La3Ni7Ge (Pn-3m) by DFT (r2SCAN) => formation enthalpy -0.33 eV atom⁻¹
cubic SnSi (F4̄3m, cubic) by r2SCAN+rVV10 => theoretical Eg 0.75 eV
monoclinic LuSiBO₅ (P2₁/c, monoclinic) by DFT (r2SCAN) => magnetic moment 0.00 μ_B/atom
trigonal Zn₂InAsTe₂ (P3m1, trigonal) by G0W0 with spin-orbit coupling => theoretical Eg 1.19 eV
chalcopyrite Ga₂AsP (I4̄2d, tetragonal) by DD-RSH-CAM with spin-orbit coupling => theoretical energy by which the lowest direct gap exceeds the band gap with the DD-RSH-CAM functional 0.00 eV
hexagonal WMoS₄ (P6̄m2, hexagonal) by r2SCAN+rVV10 => theoretical Eg 0.98 eV [measured: WMoS4 (alloy, P63/mmc): band gap = 1.4 eV (photoluminescence at ambient conditions)]
VSbO4 (C2/c) by DFT (r2SCAN) => magnetic moment 0.00 μ_B/atom
scheelite-type GdVO₄ by hybrid DFT (HSE06) => theoretical minimum vertical gap between the valence and conduction bands 4.48 eV
triclinic WF₄ (P1̄, triclinic) by DFT (r2SCAN) => theoretical density 6.40 g/cm³, energy relative to competing phases 158 meV/atom, cohesive energy of the solid 4.82 eV atom⁻¹ [measured: WF4 (phase not stated): cohesive energy = 4.93 eV per atom (heats of formation)]
Fe10Pt17Al3 (P2/m) by DFT (r2SCAN) => volume 14.3 A^3/atom
Ge5O(AsO4)6 (R-3), (11-20) surface, atoms: as cut by band alignment in G0W0 (on r2SCAN's bands) => quasiparticle ionisation energy (IE) from G_0W_0 12.40 eV, G0W0 electron affinity 6.29 eV
orthorhombic Zn₂OS (Pna2₁, orthorhombic) by HSEsol => magnetic moment 0.00 μ_B/atom